{"formula": "tetragonal Y2NiZn", "sg": "P4/mmm, tetragonal", "xc": "GGA-PBEsol", "elastic Debye temperature [K]": 295.3}
{"formula": "MnBGe", "sg": "P21/m", "case": "on the lattice of MnBSi", "xc": "GGA-PBEsol", "density of states within about 0.2 eV of the Fermi level [states/eV per atom]": 0.182}
{"formula": "face-centered cubic metallic rhodium", "experiment": "density = 12.45 g/cm³ (fcc), a = 3.796 Å (fcc, 293 K)", "xc": "GGA-PBEsol", "density [g/cm³]": 12.66, "mean distance to the nearest neighbour [Å]": 2.673, "lattice constant a [Å]": 3.780, "mean distance from the Rh site to its 12 nearest neighbours [Å]": 2.673}
{"formula": "Fe4CuAl5", "sg": "P4/mmm", "xc": "GGA-PBEsol", "density [g/cm³]": 5.958, "mean distance to the nearest neighbour [Å]": 2.460, "lattice constant a [Å]": 2.872, "lattice constant c [Å]": 14.25, "mean distance from the Cu site to its 8 nearest neighbours [Å]": 2.564}
{"formula": "AlB5N5As", "sg": "P-6m2", "case": "on the lattice of AlB5N5P", "xc": "r2SCAN+rVV10", "mean distance to the nearest neighbour [Å]": 1.673, "mean distance from the As site to its 3 nearest neighbours [Å]": 1.673}
{"formula": "tetragonal BeHgSiSe4", "sg": "I-4, tetragonal", "xc": "r²SCAN", "bulk modulus [GPa]": 46}
{"formula": "cubic lutetium disilicate", "sg": "Fd-3m, cubic", "experiment": "Lu2Si2O7 (C2/m): volume = 12.51 Å³/atom (293 K, diffraction)", "xc": "MACE-MPA-0 (machine-learned potential)", "volume [Å³/atom]": 9.9}
{"formula": "tetragonal Ga5Al2Sb7", "sg": "I-4m2, tetragonal", "case": "uniaxial [001] strain of +2.4%", "xc": "GGA-PBEsol", "remark": "doubtful: the gap is so narrow that the bands may be inverted", "electron effective mass [m_e]": 0.02}
{"formula": "rhombohedral Sr8RuIrO12", "sg": "R-3, rhombohedral", "xc": "MACE-MPA-0 (machine-learned potential)", "volume [Å³/atom]": 15.3}
{"formula": "La4Zn4SiGe3", "sg": "C2", "xc": "r²SCAN", "formation energy [eV/atom]": -0.73}
{"formula": "monoclinic ordered Y3Sc0.5Ga0.5N4", "sg": "P2/m, monoclinic", "xc": "r²SCAN", "formation energy [eV/atom]": -1.75}
{"formula": "CaRhFeGe2", "sg": "I-4m2", "xc": "vdW-DF-cx", "density of states within about 0.2 eV of the Fermi level [states/eV per atom]": 0.636, "spin polarisation near the Fermi level [%]": -33.94, "largest spin moment on one atom [μB]": 0.506}